TASK predicts that brownmillerite In$_2$Sr$_2$O$_5$ in Ima2, no. 46 (uniaxially strained by -1.5% along [010]) has a theoretical bandgap of 2.44 eV.
HISS gives rhombohedral VMgO$_3$ in R-3, no. 148 (opposite spins on successive (10-10) layers) a theoretical bandgap of 4.37 eV.
PET-MAD-S 1.6 (machine-learned potential) gives trigonal CdPb$_5$S$_6$ in P-3m1, no. 164 (at 2 GPa) a volume of 24.8 Å3/atom.
r2SCAN predicts that CsLuTe2 in P63/mmc has a stiffness matrix element C13 of 17.99 GPa, a stiffness matrix element C33 of 58.56 GPa, a stiffness matrix element C44 of 19.23 GPa, a ν$_{VRH}$ of 0.248, a v$_L$ (polycrystal) of 2.987 km s⁻¹ and a transverse acoustic velocity v$_T$ in polycrystalline form of 1.729 km s⁻¹.
SevenNet-l3i5 (machine-learned potential) gives monoclinic Cd$_2$Sr$_2$As$_3$ in C2/m, no. 12 a wavenumber of the lowest-lying optical phonon at the Brillouin zone centre (negative if imaginary) of 44.77 cm-1.
r2SCAN predicts that Ti4AuAsN2 in P-6m2 has a formation enthalpy of -1.33 eV atom⁻¹.
Stillinger-Weber (force field) gives trigonal HgCdSSe in P3m1, no. 156 (ε$_{biax}$ = -2.4% in the (0001) plane, all other strains zero) a strain energy of 13.27 meV per atom and an average of the two in-plane principal stresses (tension taken as positive) of -3.493 GPa.
vdW-DF-C09 predicts that monoclinic Sn$_4$Cu$_2$NbZr in Cm, no. 8 has an average DOS within approximately ±0.4 eV of the Fermi level of 0.341 states/eV per atom.
r2SCAN predicts that trigonal LaHg$_2$NaP$_2$ in P-3m1, no. 164 has a volume of 23.7 Å3/atom.
In experiments on GaLaSrO4 (alloy, I4/mmm), the highest zone-centre phonon is 663.2 cm⁻¹ (300 K, infrared reflectance fit). PBEsol predicts that tetragonal GaLaSrO$_4$ in I4mm, no. 107 (remark: without LO-TO splitting) has a maximum zone-center phonon frequency (no LO-TO splitting) of 650 cm-1.
OFR2 gives rhombohedral NiPtBa$_2$O$_6$ in R-3m, no. 166 (lattice fixed to that of Sr$_2$PtNiO$_6$) (remark: doubtful: the run may have ended in a false, metastable or unconverged electronic or spin state) a magnetic moment of 0.10 Bohr magnetons per atom.
r2SCAN gives hexagonal Hg$_3$S$_2$Se in P6$_3$mc, no. 186 (+3% isotropic strain within the (0001) plane) a volume of 28.2 Å3/atom.